Measurements on unstrained IrO2 (P42/mnm) find a density of 11.7 g/cm³.
Q: What does DFT (r2SCAN) give for IrO2 in Pa-3 (-3% biaxial strain in the (001) plane)?
A: The density is 13.04 g/cm³, the mean distance to the nearest neighbour is 1.979 Å, the shortest distance from Ir to its first shell of neighbours is 1.979 Å, the longest distance from Ir to its first shell of neighbours is 2.001 Å and the strain normal to the (001) plane is 3.049 %.

Q: What does hybrid DFT (HSE06) give for Li6PO5Br in F-43m (+1.5% biaxial strain in the (001) plane)?
A: The density is 2.676 g/cm³, the mean distance to the nearest neighbour is 1.860 Å, the shortest distance from Li to its first shell of neighbours is 1.925 Å, the longest distance from Li to its first shell of neighbours is 1.981 Å and the strain normal to the (001) plane is -1.115 %.

Q: What does DFT (PBEsol) give for zinc-blende SnC?
A: The density is 6.805 g/cm³, the mean distance to the nearest neighbour is 2.180 Å, the lattice constant a is 5.034 Å and the shortest distance from Sn to another atom is 2.180 Å.

As measured, Ti3Au (Pm-3m) has a = 4.096 Å (L1_2).
Q: What does DFT (r2SCAN) give for alpha-Ti3Au in Pm-3m?
A: The density is 8.470 g/cm³, the mean distance to the nearest neighbour is 2.869 Å, the lattice constant a is 4.057 Å and the mean distance from the Au site to its 12 nearest neighbours is 2.869 Å.

Q: What does DFT (PBEsol) give for MoAg2Co in Cmcm?
A: The density is 10.40 g/cm³, the mean distance to the nearest neighbour is 2.509 Å, the lattice constant a is 5.135 Å, the lattice constant b is 10.69 Å, the lattice constant c is 4.310 Å and the mean distance from the Ag site to its 12 nearest neighbours is 2.802 Å.

Q: What does HSE06+D3 give for C6H12Se2 in P-1?
A: The density is 1.865 g/cm³, the mean distance to the nearest neighbour is 1.185 Å, the lattice constant a is 4.554 Å, the lattice constant b is 9.721 Å, the lattice constant c is 10.91 Å and the mean distance from the Se site to its first shell of neighbours is 1.861 Å.

Task: estimate the DFT (PBEsol) result for Cr2RhCu in P4/mmm.
Answer: density 9.316 g/cm³, mean distance to the nearest neighbour 2.529 Å, lattice constant a 3.576 Å, lattice constant c 3.770 Å and mean distance from the Rh site to its 12 nearest neighbours 2.575 Å

Task: estimate the DFT (r2SCAN) result for Cr3W6Mo2 in C2/m.
Answer: density 14.82 g/cm³, mean distance to the nearest neighbour 2.647 Å, lattice constant a 27.75 Å, lattice constant b 4.355 Å, lattice constant c 2.695 Å and β of the conventional cell 93.78 °

Q: What does DFT (r2SCAN) give for ZrTa3Pt2Ge4 in P1 (P1 configuration, 50% heteroatomic pairs)?
A: The density is 12.94 g/cm³, the mean distance to the nearest neighbour is 2.557 Å, the lattice constant a is 5.571 Å, the lattice constant b is 6.940 Å and the lattice constant c is 9.449 Å.

Q: What does DFT (PBEsol) give for KHgTe in C2/m?
A: The density is 5.849 g/cm³, the mean distance to the nearest neighbour is 3.044 Å, the lattice constant a is 11.83 Å, the lattice constant b is 4.745 Å, the lattice constant c is 7.551 Å and the β of the conventional cell is 100.3 °.

Q: What does DFT (r2SCAN) give for Ba7Sc3N2 in I4/mmm?
A: The density is 3.828 g/cm³, the mean distance to the nearest neighbour is 2.876 Å, the lattice constant a is 5.042 Å, the lattice constant c is 38.38 Å and the mean distance from the Sc site to its first shell of neighbours is 3.985 Å.

Q: What does hybrid DFT (HSE06) give for MgZn2Te3 in Cm?
A: The density is 4.876 g/cm³, the mean distance to the nearest neighbour is 2.680 Å, the lattice constant a is 7.648 Å, the lattice constant b is 13.26 Å, the lattice constant c is 7.663 Å and the β of the conventional cell is 109.4 °.

Q: What does DFT (r2SCAN) give for ZrNbTi2Si4 in Pmmm?
A: The density is 5.176 g/cm³, the mean distance to the nearest neighbour is 2.625 Å, the lattice constant a is 3.679 Å, the lattice constant b is 4.512 Å, the lattice constant c is 7.580 Å and the mean distance from the Nb site to its 12 nearest neighbours is 2.812 Å.

Task: estimate the hybrid DFT (HSE06) result for K6H2ClF3 in Cm.
Answer: density 2.026 g/cm³, mean distance to the nearest neighbour 2.746 Å, lattice constant a 20.68 Å, lattice constant b 3.979 Å, lattice constant c 6.951 Å and β of the conventional cell 109.4 °

Task: estimate the DFT (r2SCAN) result for Co2TiSi2 in I4/mmm.
Answer: density 5.865 g/cm³, mean distance to the nearest neighbour 2.321 Å, lattice constant a 3.628 Å, lattice constant c 9.545 Å and mean distance from the Ti site to its 16 nearest neighbours 2.903 Å

Task: estimate the rev-vdW-DF2 result for MnFeSe2 in P-4m2.
Answer: density 6.163 g/cm³, mean distance to the nearest neighbour 2.373 Å, lattice constant a 3.543 Å, lattice constant c 5.767 Å and mean distance from the Fe site to its 8 nearest neighbours 2.439 Å

Q: What does DFT (r2SCAN) give for MgZnLa2Ge2 in Immm?
A: The density is 5.857 g/cm³, the mean distance to the nearest neighbour is 2.979 Å, the lattice constant a is 4.289 Å, the lattice constant b is 4.305 Å, the lattice constant c is 15.74 Å and the mean distance from the Ge site to its 9 nearest neighbours is 3.043 Å.

Q: What does DFT (r2SCAN) give for Li2NbF6 in P312?
A: The density is 3.726 g/cm³, the mean distance to the nearest neighbour is 1.997 Å, the lattice constant a is 5.207 Å, the lattice constant c is 4.190 Å and the mean distance from the Nb site to its 6 nearest neighbours is 1.986 Å.

Task: estimate the r2SCAN+D3(BJ) result for CuAl2Se4 in R-3m.
Answer: density 4.572 g/cm³, mean distance to the nearest neighbour 2.384 Å, lattice constant a 3.765 Å and mean distance from the Cu site to its 6 nearest neighbours 2.541 Å

Q: What does DFT (PBEsol) give for AgFe2GaTe4 in C2?
A: The density is 6.031 g/cm³ and the mean distance to the nearest neighbour is 2.575 Å.

Q: What does DFT (r2SCAN) give for VFe2Al in Fm-3m (+0.5% biaxial strain in the (001) plane)?
A: The density is 6.904 g/cm³, the mean distance to the nearest neighbour is 2.456 Å, the shortest distance from Fe to its first shell of neighbours is 2.456 Å, the longest distance from Fe to its first shell of neighbours is 2.456 Å and the strain normal to the (001) plane is -0.274 %.

Q: What does DFT (r2SCAN) give for GeC in P-4m2?
A: The density is 5.623 g/cm³, the mean distance to the nearest neighbour is 1.907 Å, the lattice constant a is 3.217 Å, the lattice constant c is 9.662 Å and the mean distance from the Ge site to its 2 nearest neighbours is 1.964 Å.

Experimentally, YbRu3B2 (P6/mmm) has a = 5.454, c = 3.003 Å (diffraction).
Q: What does DFT (r2SCAN) give for YbRu3B2 in P6/mmm (remark: doubtful: two programs disagree under PBEsol)?
A: The density is 10.70 g/cm³, the mean distance to the nearest neighbour is 2.293 Å, the lattice constant a is 5.513 Å and the lattice constant c is 2.934 Å.

Q: What does DFT (r2SCAN) give for W2MoCrN4 in P-62m (remark: doubtful)?
A: The density is 12.26 g/cm³, the mean distance to the nearest neighbour is 2.117 Å, the lattice constant a is 4.871 Å and the lattice constant c is 11.30 Å.

Q: What does r2SCAN+D3(BJ) give for CaSbSe3 in R-3?
A: The density is 4.449 g/cm³, the mean distance to the nearest neighbour is 2.587 Å, the lattice constant a is 7.003 Å, the lattice constant c is 21.03 Å and the mean distance from the Se site to its first shell of neighbours is 2.485 Å.

Q: What does DFT (r2SCAN) give for Zr2Ta5 in I4/mmm?
A: The density is 13.21 g/cm³, the mean distance to the nearest neighbour is 2.884 Å, the lattice constant a is 3.339 Å, the lattice constant c is 24.52 Å and the mean distance from the Zr site to its 14 nearest neighbours is 3.253 Å.

Q: What does DFT (r2SCAN) give for RbCoBiCl6 in P312 (alternating spin-up and spin-down (10-11) planes)?
A: The density is 3.315 g/cm³ and the mean distance to the nearest neighbour is 2.578 Å.

Q: What does DFT (PBEsol) give for Ti3Pt in Cmcm?
A: The density is 8.600 g/cm³, the mean distance to the nearest neighbour is 2.598 Å, the lattice constant a is 2.948 Å, the lattice constant b is 10.09 Å, the lattice constant c is 8.792 Å and the mean distance from the Ti site to its first shell of neighbours is 2.864 Å.

Q: What does DFT (r2SCAN) give for LaPdZn2Si in Imm2?
A: The density is 7.124 g/cm³, the mean distance to the nearest neighbour is 2.616 Å, the lattice constant a is 4.271 Å, the lattice constant b is 4.336 Å, the lattice constant c is 10.17 Å and the mean distance from the Pd site to its 4 nearest neighbours is 2.527 Å.

Q: What does DFT (r2SCAN) give for HfZrB in C2/m?
A: The density is 9.329 g/cm³ and the mean distance to the nearest neighbour is 2.472 Å.

Task: estimate the r2SCAN+D3(BJ) result for CuSbF6 in P-31c.
Answer: density 4.641 g/cm³, mean distance to the nearest neighbour 1.960 Å, lattice constant a 5.040 Å, lattice constant c 9.737 Å and shortest distance from Cu to another atom 2.108 Å

Experimentally, Co2N (Pnnm) has a density of 7.66 g/cm³ (X-ray density).
Task: estimate the DFT (r2SCAN) result for Co2N in Pbcn.
Answer: density 8.200 g/cm³, mean distance to the nearest neighbour 1.855 Å, lattice constant a 4.214 Å, lattice constant b 5.328 Å, lattice constant c 4.758 Å and shortest distance from Co to another atom 1.855 Å